First-principles data

Calculations on LiGaSe2 [Ama2] with r2SCAN meta-GGA (remark: doubtful: it includes the strain energy of another functional's geometry) yield an energy difference ΔE with respect to the I-42d ordered configuration of 61.63 meV atom⁻¹.
Calculations on MoRuNi2 [Pmmm] with revTPSS yield a calculated band-gap energy of 0.00 eV.
With PBE+D3(BJ), we obtain for SbVSe4 [P-6m2] (AFM stacking of FM (10-10) layers) a density of electronic states g(E) within roughly 0.4 eV on either side of the Fermi level of 0.640 states/eV per atom, a maximum local spin moment of 0.469 μ_B and a total energy referenced to the ferromagnetically initialised calculation of 67.07 meV per V atom.
With HSE06@PBE, we obtain for GeSi4 [C2/m] a calculated band-gap energy of 1.14 eV. In the lab, Si0.8Ge0.2 (alloy, amorphous) shows an optical gap of 1.62 eV (film, hydrogenated (a-Si1-xGex:H), glow discharge).
Calculations on ZrSiO4 [F-43m] with DFT-LDA yield an isotropic shear modulus μ (Hill approximation) of 19.64 GPa, a VRH-averaged elastic modulus E of 55.63 GPa, an elastic stiffness constant C11 of 128.4 GPa, an elastic stiffness constant C12 of 102.2 GPa and an elastic stiffness constant C44 of 25.75 GPa. In experiments on ZrSiO4 (zircon, I41/amd), the shear modulus is 108.92 GPa (single crystal, 298 K, Hill average from single-crystal elastic constants, ultrasonic pulse) and the Young's modulus is 230 GPa (298 K, approximate).
With PET-OMAD-S+D3(BJ) (machine-learned potential), we obtain for BiAsSe2Te [R3m] (remark: without LO-TO splitting) an ω_max(Γ) of 204 cm-1.
With GGA-PBEsol, we obtain for Hf3VO8 [Cmmm] a formation enthalpy of -3.21 eV atom⁻¹.
Calculations on BaSrNb2O6 [P4/mmm] with r2SCAN meta-GGA yield a formation enthalpy of -3.16 eV atom⁻¹.
With GGA-PBE, we obtain for HfVN2 [P-6m2] a volume of 10.1 Å^3/atom.
Calculations on PdS2 [Pbca] (in the PdSe2 lattice) with optB88-vdW yield a density of electronic states g(E) within roughly 0.4 eV on either side of the Fermi level of 0.652 states/eV per atom.
Calculations on Ta2S5 [I4/mmm] with GGA-PBE yield a formation enthalpy of -0.51 eV atom⁻¹.
With PBEsol+D3, we obtain for orthorhombic tridymite (SiO2) [C2221] (uniaxially strained by +0.75% along [100]) a volume of 13.4 Å^3/atom. Experiment gives unstrained SiO2 (C2221) a volume of 15.08 Å³/atom (diffraction).
With PBEsol+U, we obtain for MnFeP2O6 [Cm] (in the MnFeAs2O6 lattice) a net magnetization of 0.90 μB/atom.
Calculations on LiOsPb2O6 [Fm-3m] with MACE-MPA-0 (machine-learned potential) yield a volume of 12.9 Å^3/atom.
With WC, we obtain for Y2InGaO6 [R3] an electron band mass of 0.33 m₀.
Calculations on wurtzite CdSe [P63mc] (+2% uniaxial strain along [0001]) with bond-order (force field) (remark: without LO-TO splitting) yield an ω_max(Γ) of 225 cm-1.